{"formula": "ILuO", "sg": "R-3m", "xc": "hybrid DFT (HSE06)", "net magnetization [μB/atom]": 0.0}
{"formula": "FeH2O4Sc", "sg": "Cc", "xc": "r2SCAN+U", "atomic volume [Å³ per atom]": 9}
{"formula": "CoFe2Ga", "sg": "P-43m", "experiment": "CoFe2Ga (Fm-3m): volume 11.99 Å³/atom (diffraction)", "xc": "DFT (PBE)", "atomic volume [Å³ per atom]": 12}
{"formula": "Cl5KMnRb", "sg": "Pmmm", "case": "double counting: following, kelvin: 600", "xc": "PBEsol+DMFT at 600 K, paramagnetic", "paramagnetic DFT+DMFT gap [eV]": 0.2, "largest persistent on-site moment along one axis in the paramagnetic DMFT solution [μB]": 4.1, "largest DMFT instantaneous on-site magnetic moment (z component) [μB]": 4.15}
{"formula": "Mn2TiVO6", "sg": "Pc", "xc": "DFT (r2SCAN)", "remark": "the magnetic order is undecided", "net magnetization [μB/atom]": 0.1}
{"formula": "LuRhGe", "sg": "Pnma", "xc": "DFT (r2SCAN)", "calculated density [g/cc]": 10.91, "energy above the convex hull of competing phases [meV/atom]": -38, "atomisation energy per atom [eV atom⁻¹]": 5.59, "density of states at the Fermi level [per eV per atom]": 0.34}
{"formula": "Gd3Cl5F", "sg": "Cm", "xc": "the learned potential PET-OMATPES, at its own relaxed structure and not DFT's", "MLFF-relaxed volume [Å³ per atom]": 26.64, "formation energy from geometry optimization with a machine learning interatomic potential alone [eV atom⁻¹]": -2.523, "energy relative to competing phases after MLIP-only relaxation [meV/atom]": 78}
{"formula": "Sc7Ti3Ge2Si8", "sg": "Pm", "xc": "DFT (PBE)", "enthalpy of formation [eV atom⁻¹]": -0.8}